First-principles data

Q: What does optB88-vdW give for CdCl2-type CoCl₂ in R3̄m, rhombohedral?
A: The lattice constant a is 3.525 Å and the lattice constant c is 17.102 Å.
Measurements on it find a = 3.544 Å (CdCl2 type).

Task: estimate the DFT-r2SCAN result for Fe2P in P-62m.
Answer: formation energy -0.31 eV/atom
Measurements on Fe2P (P-62m) find a formation enthalpy of -160.3 kJ/mol, or -0.5538 eV/atom (298 K, relative to white phosphorus).

Task: estimate the B3LYP result for tetragonal perovskite BaTiO₃.
Answer: formation energy -3.37 eV/atom
In experiments on it, the formation enthalpy is -1659.8 kJ/mol (298 K).

Task: estimate the DFT-r2SCAN result for cubic EuF₂.
Answer: formation energy -4.09 eV/atom
Experimentally, EuF2 (Fm-3m) has a formation enthalpy of -1188 kJ/mol (298 K, Knudsen effusion with gas dissociation energy).

Task: estimate the DFT-r2SCAN result for Tl₂Te₃ in Cc, monoclinic.
Answer: computed band gap 0.66 eV
Measurements on Tl2Te3 (C2/c) find a band gap of 0.68 eV.

Task: estimate the G0W0 from PBE result for claudetite (As2O3) in P21/c (on the r2SCAN+rVV10 structure).
Answer: computed least direct gap 5.88 eV
In the lab, it shows a band gap of 4.0 eV (monoclinic).

Q: What does vdW-DF-cx give for TiOBr in Pmmn?
A: The net magnetic moment is 0.00 μB/atom.

Task: estimate the B3LYP result for NaSb in P2₁/c, monoclinic.
Answer: computed least direct gap 1.43 eV
Experimentally, it has a band gap of 0.82 eV.